Calculated properties

Compound & Symmetry & Case & Functional & Remark & Calculated energy gap [eV] & measured \\
\hline
BiSI & P21/m & on the lattice of BiSBr & DD-RSH-CAM & - & 2.13 & unstrained BiSI (Pnma): optical gap 1.58 eV (light polarised E perpendicular to c) \\
cubic CrRh$_{3}$ & Pm$\bar{3}$m & - & rSCAN & - & 0.00 & - \\
triclinic CaAg$_{2}$SiSeS$_{3}$ & P1 & - & DFT-LDA & doubtful: it relaxed to a cell whose proportions differ from the given one's by over 8% & 0.11 & - \\
hexagonal ScPdSi & P6$_{3}$/mmc & - & PBEsol+DMFT & - & 0.00 & ScPdSi (Pnma): band gap 0 eV (a metal, no gap) \\
rhombohedral Ni$_{5}$AuSn$_{6}$ & R$\bar{3}$ & at 4 GPa & r²SCAN+rVV10+SOC & - & 0.00 & - \\
monoclinic MgZn$_{2}$CdS$_{2}$Se$_{2}$ & Pm & - & r²SCAN50+SOC & - & 5.08 & - \\
monoclinic HfTiS$_{3}$Se & Cm & - & HSE06+D3(BJ) & - & 0.53 & - \\
ordered Ta$_{0.5}$Nb$_{0.5}$CuSi$_{2}$ & P4mm, no. 99 & - & hybrid DFT (HSE06) & - & 0.00 & - \\